DFT results

Mg2AgInSe4 in I-42m (at 4 GPa) was studied in LDA (VWN), where its theoretical smallest direct gap equals 1.167 eV. When BN (hexagonal (h-BN), P63/mmc) is measured, the smallest direct gap is 6.4 eV (film, 300 K, photocurrent spectroscopy). Within DD-r2SCANH, w-boron nitride (uniaxially strained by -3% along [112̄0]) is found to have a theoretical smallest direct gap of 10.55 eV. Cd2HgZnSe3S in Pmm2 (-2.4% biaxial strain in the (001) plane) was studied in HSE06 hybrid DFT, where its theoretical smallest direct gap equals 1.090 eV, its energy relative to the unstrained cell equals 5.376 meV/atom and its mean in-plane stress, positive in tension equals -1.378 GPa. Within DD-RSH-CAM, TiZrSnS₆ in Cm, No. 8 is found to have a theoretical smallest direct gap of 1.759 eV. Within HSE06 hybrid DFT, Ba3Bi2O5Se in P4/mmm is found to have a theoretical smallest direct gap of 0.986 eV. Within HSE06 hybrid DFT, Li₂CuP in F4̄3m, No. 216 (lattice parameters set to Li₂CuAs values) is found to have a theoretical smallest direct gap of 1.818 eV. Within DFT (PBEsol), strontium fluorosilicate in R3̄, No. 148 (remark: doubtful: it relaxed to a cell whose proportions differ from the given one's by over 8%) is found to have a theoretical smallest direct gap of 7.382 eV. Within HSE06 hybrid DFT, potassium hexafluoroarsenate in R3̄, No. 148 (remark: doubtful: the cell may not be fully relaxed) is found to have a theoretical smallest direct gap of 8.131 eV.